Computed values

- antifluorite rubidium(I) oxide: GGA-PBE (remark: without LO-TO splitting) top zone-centre optical mode 158 cm-1
- S₂SeTeZn₄ (Pmm2), biaxial ε∥ = -3%, (010) plane: GGA-PBEsol theoretical direct gap Eg,dir 0.995 eV
- SnGeO4 (Cmmm): HSE theoretical direct gap Eg,dir 2.928 eV
- AuI₆InK₂ (P4/mmm): GGA-PBE a-axis length 5.920 Å, lattice parameter c 12.02 Å, crystallographic density Dx 4.540 g cm⁻³, mean NN distance 3.149 Å
- PtS₂ (platinum disulphide) (P3̄m1), uniaxial strain ∥ [11̄00]: +0.8%: DFT-LDA (remark: without LO-TO splitting) top zone-centre optical mode 354 cm-1; vs experimental value: PtS2 (P-3m1): highest zone-centre phonon 343 cm⁻¹ (film, Raman)
- Li2MnCoAs2 (P-4m2), +2.4% biaxial strain in the (001) plane, other dimensions held: GGA-PBEsol (remark: doubtful) magnetic moment 0.24 Bohr magnetons per atom
- MnSn3Te4 (Pm-3m): SevenNet-0 (machine-learned potential) (remark: not the ground state) GH 14.78 GPa, aggregate Young's modulus Y (VRH) 37.76 GPa, second-order elastic constant C11 85.69 GPa, second-order elastic constant C12 -0.47 GPa, second-order elastic constant C44 5.79 GPa, polycrystalline Poisson's ratio ν (Hill average) 0.277
- SiO2 (P6222), -0.5% biaxial strain in the (0001) plane: PET-OMat-S (machine-learned potential) volume 14.0 A^3/atom; vs experimental value: unstrained SiO2 (P6222): volume 13.23 Å³/atom (diffraction)
- GeSi6C (Pm), +3% biaxial strain in the (010) plane: GFN1-xTB (tight binding) theoretical energy band gap 0.00 eV
- Cd₂CuO₆Tl₂ (I4/mmm): GGA-PBEsol DOS near EF (about ±0.4 eV) 0.127 states/eV per atom
- Cd₂SSe (P3m1): GGA-PBEsol crystallographic density Dx 5.307 g cm⁻³, mean NN distance 2.548 Å, a-axis length 4.204 Å, lattice parameter c 6.866 Å, ⟨d⟩ from the Cd site to its 4 NNs 2.576 Å
- CuLiN₂Pb (P4̄m2): GGA-PBEsol volume 12.8 A^3/atom